Calculated properties

formula, symmetry, theory, formation energy per atom [eV atom⁻¹], measured
NbPd2, Immm, r2SCAN, -0.44, -
PdRhO2, R-3m, PBE, -0.56, -
AuO2Sc, P6_3/mmc, HSE06, -2.32, -
ordered Mg0.5Zn0.5Fe2O4, R3m, r2SCAN+U, -1.90, -
BiBeO2Cl, C2221, r2SCAN+rVV10, -1.91, -
CaGaRh2Si, I4mm, r2SCAN+rVV10, -0.92, -
Gd4CH2Se3, P6_3/mmc, PBE, -1.30, -
Ba3C2N6, C2/m, r2SCANh, -0.82, -
CdIn4P4Se, R3m, HSEsol, -0.39, -
B2S3Cl2, P21, r2SCAN+D4, -0.69, -
Cs2I6PbV, P2_1/c, PBE, -0.94, -
Na2CaMgF6, R3, r2SCAN0, -3.65, -
Ge2O6Si, C2, r2SCANh, -2.19, -
BeCu4Sc, P6_3mc, r2SCAN, -0.20, -
KFeO2, P212121, PBE+U, -1.79, "KFeO2 (Pbca): formation enthalpy = -691 kJ/mol (298 K, thermochemical tables)"
caesium calcium chloride, P6_3/mmc, r2SCAN+rVV10, -2.66, -
Fe2P2Sr, I4/mmm, r2SCAN+rVV10, -0.80, -
chalcopyrite magnesium silicon arsenide, -, HSEsol, -0.40, -
strontium monogermanide, Pnma, r2SCAN, -0.71, -
Tl2Hg6Te7, P-421m, r2SCAN, -0.20, -
Au2Ge2NaTh, P-3m1, r2SCAN, -0.55, -
NaNiF2, P4/mmm, r2SCAN, -2.01, -
tetragonal rubidium hexaiodotellurate(IV), P4/mnc, r2SCAN+rVV10, -0.89, -
Sc3Hf2AuGa3, P63/mcm, r2SCAN, -0.55, -